Simulation summary

- Cu5Si10Ge2P13 (Cm), close pair: DFT-HSE06 computed widest gap near the Fermi level 0.831 eV, computed gap between filled and empty levels 0.831 eV
- Ac2NOCl (P3m1), neutral N vacancy, 30-atom cell: DFT-HSE06 computed widest gap near the Fermi level 1.017 eV, computed gap between filled and empty levels 0.000 eV, net spin moment of the cell 1 μB, largest spin moment on one atom 0.055 μB
- ZrHfO4 (I41/amd): DFT-HSE06 computed widest gap near the Fermi level 5.157 eV, computed gap between filled and empty levels 5.157 eV
- Al8PAs6Sb (Pmm2): DFT-HSE06 computed widest gap near the Fermi level 1.618 eV, computed gap between filled and empty levels 1.618 eV
- pyrochlore Zr2Gd2O7, fluorine on the oxygen site (FO) (next to 2 Zr), sublattice concentration 1/28: DFT-HSE06 computed widest gap near the Fermi level 2.892 eV, computed gap between filled and empty levels 1.403 eV, net spin moment of the cell 55 μB, largest spin moment on one atom 6.934 μB
- rhombohedral KNbO3 (R3m), Br substituting for O, 1 in 21: DFT-HSE06 (remark: doubtful: the cell isn't fully relaxed) computed widest gap near the Fermi level 2.854 eV, computed gap between filled and empty levels 0.000 eV
- CsB3H8 (Cmcm), silicon on the boron site (SiB) (5-fold site), sublattice concentration 1/18: HSEsol computed widest gap near the Fermi level 2.989 eV, computed gap between filled and empty levels 1.704 eV, net spin moment of the cell 1 μB, largest spin moment on one atom 0.062 μB
- ZnCd3STe3 (Amm2), neutral zinc-on-sulfur antisite defect (ZnS), periodic cell with 32 atoms: DFT (LDA) computed widest gap near the Fermi level 0.234 eV, computed gap between filled and empty levels 0.234 eV
- In2Cs4S5 (P-1), rubidium on the cesium site (RbCs) (3-fold site), sublattice concentration 1/16: DFT-r2SCAN computed widest gap near the Fermi level 2.711 eV, computed gap between filled and empty levels 2.711 eV
- CdMnBr4 (R-3m): rev-vdW-DF2 computed widest gap near the Fermi level 1.468 eV, computed gap between filled and empty levels 1.468 eV
- CdHg2Zn3Te6 (Pm), neutral Cd-on-Hg antisite (site 1 of 2), 24-atom cell: r2SCAN0 computed widest gap near the Fermi level 2.117 eV, computed gap between filled and empty levels 2.117 eV
- ReTe2, neutral Te vacancy (site 3 of 4) in a sheet, 36-atom cell: HISS computed widest gap near the Fermi level 1.225 eV, computed gap between filled and empty levels 1.225 eV
- BaPtAs2O8 (C2/m), neutral O vacancy (site 3 of 3), 36-atom cell: DD-RSH-CAM computed widest gap near the Fermi level 4.609 eV, computed gap between filled and empty levels 4.609 eV
- Zn7MgO8 (I-4m2), aluminum on the zinc site (AlZn) (site 2 of 2), sublattice concentration 1/14: DFT-PBEsol computed widest gap near the Fermi level 0.946 eV, computed gap between filled and empty levels 0.000 eV
- InAl7As8 (Pmm2), Zn substituting for In, 1 in 4: DFT-HSE06 computed widest gap near the Fermi level 1.814 eV, computed gap between filled and empty levels 0.000 eV
- Pd2La2O5 (P42/m), silver on the palladium site (AgPd), sublattice concentration 1/8: Hartree-Fock computed widest gap near the Fermi level 11.82 eV, computed gap between filled and empty levels 11.82 eV
- I (Cmcm), substitutional tellurium atom (TeI) (site 2 of 2), sublattice concentration 1/32: MN15 (remark: doubtful) computed widest gap near the Fermi level 2.522 eV, computed gap between filled and empty levels 2.522 eV [observed: undoped I2 (orthorhombic): band gap = 1.3 eV (approximate value)]
- BaMnS2O8 (P321): DFT-HSE06 computed widest gap near the Fermi level 6.327 eV, computed gap between filled and empty levels 6.327 eV, largest spin moment on one atom 4.479 μB
- LiAuP2 (C2/m), Hg substituting for Au, 1 in 12: DFT-HSE06 computed widest gap near the Fermi level 0.643 eV, computed gap between filled and empty levels 0.000 eV
- BaNb2O6 (Pbam), Pb substituting for Nb, 1 in 8: DFT-PBEsol computed widest gap near the Fermi level 2.505 eV, computed gap between filled and empty levels 0.000 eV [observed: undoped BaNb2O6 (C2221): band gap = 3.77 eV (powder, diffuse reflectance)]
- LiOH (P4/nmm), neutral interstitial lithium (Li(i)), periodic cell with 48 atoms: HSE06+D3(BJ) computed widest gap near the Fermi level 5.918 eV, computed gap between filled and empty levels 0.000 eV
- cubic perovskite SrSiO3: PBEsol+U computed widest gap near the Fermi level 2.871 eV, computed gap between filled and empty levels 2.871 eV
- Al2CuAgTe4 (I-4), sulfur on the tellurium site (STe), sublattice concentration 1/16: DFT-HSE06 computed widest gap near the Fermi level 2.070 eV, computed gap between filled and empty levels 2.070 eV
- RbMg4Bi3 (P4/mmm), K substituting for Rb, 1 in 4: DD-RSH-CAM computed widest gap near the Fermi level 0.939 eV, computed gap between filled and empty levels 0.939 eV
- Cu2B2SSe3 (C2): PBEsol+D3 computed widest gap near the Fermi level 1.321 eV, computed gap between filled and empty levels 1.321 eV
- Ruddlesden–Popper Sr3Ti2O7 (I4/mmm), Bi substituting for Sr (12-fold site), 1 in 6: DFT-PBEsol (remark: doubtful: the moment doesn't fit the electron count, so bands are partly filled on this k-mesh) computed widest gap near the Fermi level 2.357 eV, computed gap between filled and empty levels 0.000 eV [observed: undoped Sr3Ti2O7 (I4/mmm): band gap = 3.44 eV (powder, 295 K, diffuse reflectance)]
- ZrK2F6 (C2/c), oxygen on the fluorine site (OF) (5-fold site), sublattice concentration 1/24: DFT-HSE06 computed widest gap near the Fermi level 3.950 eV, computed gap between filled and empty levels 3.950 eV, net spin moment of the cell 1 μB, largest spin moment on one atom 0.859 μB
- InPbCsCl6 (P312), tin on the lead site (SnPb), sublattice concentration 1/6: DFT-HSE06 computed widest gap near the Fermi level 3.796 eV, computed gap between filled and empty levels 3.796 eV
- Hf2ZnCaN4 (Cmcm): DFT-HSE06 computed widest gap near the Fermi level 1.607 eV, computed gap between filled and empty levels 1.607 eV
- KNaTl2O2 (Cm), Zn substituting for Tl (site 1 of 2), 1 in 12: DFT-HSE06 computed widest gap near the Fermi level 1.674 eV, computed gap between filled and empty levels 0.000 eV
- ZnCu2SiSSe3 (Cm): DFT-HSE06 computed widest gap near the Fermi level 1.785 eV, computed gap between filled and empty levels 1.785 eV
- KIBr2 (R-3m), neutral iodine-on-bromine antisite defect (IBr), periodic cell with 28 atoms: RS-DDH computed widest gap near the Fermi level 4.183 eV, computed gap between filled and empty levels 4.183 eV